First-principles data

Task: estimate the PBE result for the baddeleyite-type titanium(IV) oxide (001) surface (10.0 Å film).
Answer: ionization energy 7.63 eV
As measured, TiO2 (P42/mnm) has an ionisation energy of 7.57 eV (single crystal, (001) face, UPS work function plus XPS valence-band edge).

Task: estimate the PBEsol result for the (001) surface of Sc2TaNbO8 (Immm) (6.8 Å film).
Answer: ionization energy 7.07 eV